GdPd3B in #221
functional: DFT (PBEsol)
calculated density: 10.35 g/cm3
mean nearest-neighbor separation: 2.315 Å
length of lattice vector a: 4.276 Å
mean distance d_avg of the 12 nearest atoms from the Gd site: 3.024 Å
experiment: a = 4.146 Å (diffraction)

LiIBr2 in R-3m
functional: HSE06 hybrid DFT
ΔHf: -0.90 eV per atom

Cr7Te8 in C2/m
functional: DFT (PBEsol)
total magnetic moment per atom: 1.56 μ_B/atom

h-tungsten trioxide in #191, +3.38% shear, axes [1-100] and [0001]
functional: AM05
remark: doubtful
harmonic mean of the directional hole effective masses: 1.822 m_0

Sc3PtAu2 in #123
functional: MACE-MPA-0 (machine-learned potential)
remark: without LO-TO splitting
maximum zone-center phonon frequency (no LO-TO splitting): 203 1/cm

La2Ir3NiP4 in #115
functional: SCAN+rVV10
electronic DOS in a window of about ±0.2 eV centered on the Fermi energy: 0.558 states/eV per atom

LaSc3S6 in #44
functional: MACE-MPA-0+D3(BJ) (machine-learned potential)
lowest Γ-point phonon frequency excluding acoustic modes (imaginary reported as negative): -69.95 1/cm

Lu4CuIn3 in #123
functional: PET-MAD-S 1.6 (machine-learned potential)
volume per atom: 23.1 Å3/atom

C4H2N4S4 in C2/c, at 4.5 GPa
functional: DFT-LDA
remark: doubtful
conduction-band effective mass: 1.73 m_0

Zr3CrSi4C8 in #1
functional: TM
electronic DOS in a window of about ±0.4 eV centered on the Fermi energy: 0.277 states/eV per atom
spin polarization near the Fermi level: 28.29 %
largest atomic spin magnetic moment: 1.079 Bohr magnetons

Ni6In2Sn4BiSb in #1
functional: N12
electronic DOS in a window of about ±0.4 eV centered on the Fermi energy: 0.473 states/eV per atom

K3NaNb4O12 in #229
functional: PET-OMat-S (machine-learned potential)
volume per atom: 13.2 Å3/atom

PdAgZnAl in #216
functional: r2SCAN meta-GGA
elastic stiffness constant C44: 76.59 GPa
Poisson's ratio from the Hill-averaged bulk and shear moduli: 0.370

TiSnPtSe6 in #149, under 2 GPa pressure
functional: HSE06 hybrid DFT
computed E_gap: 0.50 eV

TiSe5 in #63, under 1 GPa pressure
functional: SCAN+rVV10
volume per atom: 23.5 Å3/atom

Ti2HfMoC4 in #12
functional: PET-OMat-S (machine-learned potential)
ΔHf: -0.70 eV per atom

Pb2AuO2I in #166
functional: r2SCAN meta-GGA
elastic stiffness constant C13: 44.52 GPa
elastic stiffness constant C33: 89.73 GPa
elastic stiffness constant C44: 4.98 GPa
Poisson's ratio from the Hill-averaged bulk and shear moduli: 0.421
polycrystalline P-wave velocity: 2.765 km/s
polycrystalline shear wave velocity: 1.022 km/s

tetragonal strontium titanate in #140, under 3 GPa pressure
functional: DD-r2SCANH
computed min. direct gap: 3.671 eV
experiment: SrTiO3 (perovskite, I4/mcm) at ambient pressure: band gap 3.26 eV (single crystal, 3 K, optical absorption)

NaLiV2S4 in P-3m1
functional: TM
remark: doubtful
conduction-band effective mass: 0.94 m_0

LiRuC2O6 in #148
functional: r2SCAN meta-GGA
bulk modulus B: 89 GPa

CdFeIr2 in #225
functional: DFT (PBEsol)
Debye temperature (elastic): 276.7 K

Fe2CoPd3Ni2 in #160
functional: EAM (force field)
volume per atom: 12.8 Å3/atom

Ru4Cu in #87
functional: DFT (PBEsol)
volume per atom: 13.1 Å3/atom

Ni3Ag2CuSn2 in #6
functional: OFR2
remark: doubtful: it includes the strain energy of another functional's geometry
ΔHf: 0.04 eV per atom

C10H20MgO12 in P-1, at 1.5 GPa
functional: r2SCAN+D3(BJ)
lowest Γ-point phonon frequency excluding acoustic modes (imaginary reported as negative): 67.28 1/cm

LuFe4Zn8 in #42
functional: DFT (PBE)
total magnetic moment per atom: 0.00 μ_B/atom

TiZn2Al5 in C2/m, +2% biaxial strain in the (010) plane
functional: r2SCAN meta-GGA
volume per atom: 16.3 Å3/atom

Al2B4As3PSb2 in #8, uniaxial strain ε = -3% along [010]
functional: DFT-LDA
remark: doubtful: the gap is so narrow that the bands may be crossed or inverted
computed E_gap: 0.11 eV

DyHgPb in #216
functional: MS-B86bl
ΔHf: -0.38 eV per atom

Mg2Zn5S5Se2 in #160
functional: PET-OMat-S (machine-learned potential)
volume per atom: 22.0 Å3/atom

CdZn2O3 in #156, +1.5% biaxial strain parallel to (10-10)
functional: r2SCAN meta-GGA
remark: doubtful: the gap is so narrow that the bands may be crossed or inverted
computed min. direct gap: 0.087 eV

V6NO in #148
functional: DFT (PBEsol)
volume per atom: 11.1 Å3/atom